| crystal | space group | case | method | remark | net magnetization [μB/atom] | experiment |
|---|---|---|---|---|---|---|
| LaIrCo2 | C2/m, no. 12 | - | vdW-DF-cx | - | 0.4 | - |
| TiHf2V | F-43m | - | DFT-r2SCAN | doubtful | 0.2 | - |
| Ti2MnVPt4 | Cmmm, no. 65 | - | DFT-r2SCAN | - | 0.8 | - |
| MoFe2InN | P4/mmm | - | DFT-PBEsol | - | 0.8 | - |
| CrIr3 | Pm-3m, no. 221 | -1.5% biaxial strain in the (110) plane | DFT-PBEsol | - | 0.3 | - |
| MgMoF6 | R-3, no. 148 | - | DFT-PBEsol | - | 0.2 | - |
| cubic MnZrF6 | Fm-3m | +0.5% biaxial strain in the (001) plane | PBE0 | - | 0.6 | - |
| RuCo2Ni2 | R-3m, no. 166 | +0.8% biaxial strain in the (0001) plane | SCAN+rVV10 | - | 1.0 | - |
| Rb2VI3F | Immm, no. 71 | on the lattice of K2VI3F | DFT-PBEsol | - | 0.4 | - |
| ordered Mg1.5Hg0.5MnSe3 | P3m1, no. 156 | - | DFT-HSE06 | not the ground state | 0.8 | - |
| Mn2CoAl | F-43m, no. 216 | +0.5% uniaxial strain along [001] | DFT-r2SCAN | - | 2.0 | unstrained Mn2CoAl (F-43m): saturation moment per atom 0.4825 μB (polycrystal, spontaneous magnetisation from isotherms at 2 K up to 10 T) |
| β-cobalt pyroarsenate | C2/m, no. 12 | at 15 GPa | vdW-DF2 | doubtful: the cell isn't fully relaxed | 0.5 | - |
| manganese selenide | Pmc21, no. 26 | on the lattice of MnS | DFT-r2SCAN | - | 0.0 | - |
| Nb2Fe | P-3m1, no. 164 | on the lattice of Nb2Ru | DFT-r2SCAN | - | 0.4 | - |
| Y2CrN | C2/m, no. 12 | - | DFT-HSE06 | - | 0.8 | - |
| iron monoaluminide | Pm-3m, no. 221 | - | DFT (LDA) | - | 0.3 | - |
| Fe3PbGe2 | P-6m2, no. 187 | - | DFT-HSE06 | - | 1.4 | - |
| MnGa4 | Im-3m, no. 229 | -1% biaxial strain in the (111) plane | DFT (LDA) | - | 0.0 | - |
| CsCoS2 | Immm, no. 71 | - | TM | - | 0.8 | - |
| Mn2Ge | P63/mmc, no. 194 | -1% biaxial strain in the (0001) plane | DFT-r2SCAN | - | 2.1 | - |
| Cr2FeAl | Pmmm, no. 47 | - | DFT-r2SCAN | doubtful: it relaxed to a cell whose proportions differ from the given one's by over 8% | 0.4 | - |
| WVTe4 | R3m, no. 160 | on the lattice of WMoTe4 | DFT-r2SCAN | - | 0.2 | - |
| CsCl-type cobalt monosilicide | Pm-3m, no. 221 | -2.25% biaxial strain in the (001) plane, other dimensions held | rSCAN | - | 0.4 | - |
| Cs2MoF5 | P4/mmm, no. 123 | +0.75% biaxial strain in the (001) plane | DFT-HSE06 | not the ground state | 0.4 | - |